DFT results

[r²SCAN] beta-WSi2, (10-10) in-plane biaxial strain of +1.5%: mean atomic volume = 13.7 Å³ per atom; vs experiment: unstrained WSi2 (I4/mmm): volume 13.48 Å³/atom (diffraction)
[GGA-PBEsol] ilmenite-type SnMnO3 in R-3, #148: lattice parameter a = 5.357 Å, unit cell dimension c = 14.40 Å, volumetric mass density = 6.170 g/cm^3, average nearest-neighbor distance ⟨dNN⟩ = 2.062 Å, shortest center-to-vertex distance in the Mn coordination polyhedron = 2.091 Å, longest Mn–X distance (X = first-shell neighbor) = 2.308 Å; vs experiment: a = 5.359, c = 14.505 Å (diffraction)
[DFT-LDA] NiMn in R-3m, +1.5% biaxial strain in the (0001) plane: average DOS within approximately ±0.2 eV of the Fermi level = 1.666 states/eV per atom, mean magnitude of the group velocity on the Fermi surface = 2.806 10⁵ m/s, energy relative to the unstrained structure = 8.948 meV/atom, avg. in-plane stress (+ = tension) = 9.233 GPa
[DFT-LDA] tausonite (SrTiO3): minimum optical phonon frequency ω_min at the Γ point (imaginary modes negative) = 22.39 cm⁻¹, average ε∞ = 6.319; vs experiment: electronic permittivity 5.8 (powder, infrared reflectivity fit)